[SevenNet-0 (machine-learned potential)] FeAl5 (P-62m): K_0 = 111 GPa
[hybrid DFT (HSE06)] InSiO (R-3m) (remark: doubtful: it includes the strain energy of another functional's geometry): formation energy from the elements = -0.63 eV per atom
[DFT-PBEsol] CaBiSe2Br (C2/m), -0.75% biaxial strain in the (001) plane: electron band mass = 0.27 m₀
[DFT (r2SCAN)] Sc7Fe2Te2 (Imm2) (remark: doubtful: it includes the strain energy of another functional's geometry): formation energy from the elements = -0.49 eV per atom
[GW (G₀W₀@r2SCAN)] C2H4N2S2 (P21/c), at a pressure of 1 GPa: calculated energy band gap = 4.05 eV
[optPBE-vdW] Ta3Ru (P4/mmm), biaxial ε_∥ = -1.5%, (001) plane: V/N = 16.9 Å^3/atom
[CHGNet 0.3.0 (machine-learned potential)] InTa3Bi5 (P6/mmm), -3% biaxial strain in the (10-10) plane, other dimensions held: strain energy E_s = 14.56 meV atom⁻¹, ⟨σ_∥⟩ (tension positive) = -3.058 GPa
[DFT-PBEsol] PtPdNi2SiGe3 (Pm), uniaxially strained by -0.8% along [001]: DOS within ~0.2 eV of E_F = 0.314 states/eV per atom, strain energy E_s = 0.363 meV atom⁻¹, uniaxial stress σ (positive in tension) = -1.081 GPa
[DFT (r2SCAN)] TiRh2Al (P4/mmm): density = 8.250 g/cm3, average nearest-neighbor distance ⟨d_NN⟩ = 2.637 Å, unit cell dimension a = 3.100 Å, c = 5.877 Å, mean bond length between the Rh site and its 8 nearest neighbours = 2.639 Å
[PET-OMat-S (machine-learned potential)] Hf4MnFe3 (P4/mmm): lowest Γ-point phonon frequency excluding acoustic modes (imaginary reported as negative) = 54.30 cm⁻¹
[hybrid DFT (HSE06)] HgS (P63/mmc): calculated E_g (direct) = 0.408 eV; vs observed: HgS (red HgS, P3121): band gap 2.1 eV
[GFN1-xTB (tight binding)] Al4P3As (R3m): lowest Γ-point phonon frequency excluding acoustic modes (imaginary reported as negative) = 55.47 cm⁻¹
[DFT (r2SCAN)] Cd2Be4Se3S3 (P1) (remark: doubtful): electron band mass = 0.29 m₀
[MS-PBEl] Cs2LiYI6 (Fm-3m), uniaxially strained by +1% along [110]: V/N = 46.6 Å^3/atom
[B1WC] C14H18Br2N2Pd (P-1): calculated energy band gap = 3.59 eV
[hybrid DFT (HSE06)] RbLaS2 (R-3m): calculated energy band gap = 3.53 eV; vs observed: RbLaS2 (R-3m): band gap 3.84 eV (doped, band edge in photoluminescence excitation)